Simulation summary

formula, symmetry, case, method, result, experimental value
orthorhombic BBO, Pbcn, -, r²SCAN, energy gain upon hole self-trapping 0.96 eV; self-trapped hole level depth 2.30 eV, -
orthorhombic GeSi2, Imma, -, r²SCAN, calculated band gap 0.7 eV, -
cubic Co4MnTh, F-43m, elements: metals, r²SCAN, minimum site-exchange energy of two unlike atoms 0.07 eV, -
trigonal Ge5As2Te8, P-3m1, -, HSE06, calculated band gap 0.2 eV, -
α-sodium molybdate, -, -, r2SCAN+U, formation energy from the elements -2.2 eV atom⁻¹, "formation enthalpy -1469 kJ/mol (298 K, Barin's thermochemical tables)"
titanium dioxide(B), C2/m, -, r²SCAN, modulus of rigidity 68 GPa; modulus of elasticity 182 GPa, "TiO2 (rutile, P42/mnm): shear modulus 111 GPa; TiO2 (tetragonal): Young's modulus 283 GPa"
trigonal GaInTeO6, P-31c, -, HSEsol, calculated band gap 3.6 eV, -
monoclinic Ir4Mn, P21/c, -, r²SCAN, largest atomic magnetic moment 3.57 Bohr magnetons; volume magnetization μ_0M 0.00 T; absolute spin polarisation at the Fermi level 0.00 %; FM stabilisation energy against the most favourable competing order -81 meV per magnetic atom, -
rhombohedral indium(I) selenide, R-3m, -, r2SCAN+rVV10, crystallographic density D_x 6.43 g/cm^3; cohesive energy per atom 3.02 eV atom⁻¹; DOS at E_F 0.32 per eV per atom, In2Se (phase not stated): density 6.17 g/cm³
monoclinic ordered Cs1.875Li0.125PdI2Cl4(110) slab, C2, -, r²SCAN, surface energy per unit area 0.1 J/m², -
Zn24S23, Pm, (100) surface, LDA, surface energy per unit area 0.6 J/m², -
monoclinic CuP15(010) slab, P21/c, -, r²SCAN, surface energy per unit area 0.1 J/m², -
triclinic Sc31As10S30, P-1, -, r2SCAN+rVV10, formation energy from the elements -2.0 eV atom⁻¹, -
monoclinic Na3HI2, C2/c, -, r2SCAN+rVV10, modulus of rigidity 9 GPa; modulus of elasticity 23 GPa, -
orthorhombic TiAlRbO4, Pna21, -, r²SCAN, cell volume per atom 17 Å³ per atom, -
MgSnO3, R3c, -, HSE06, cell volume per atom 11 Å³ per atom, -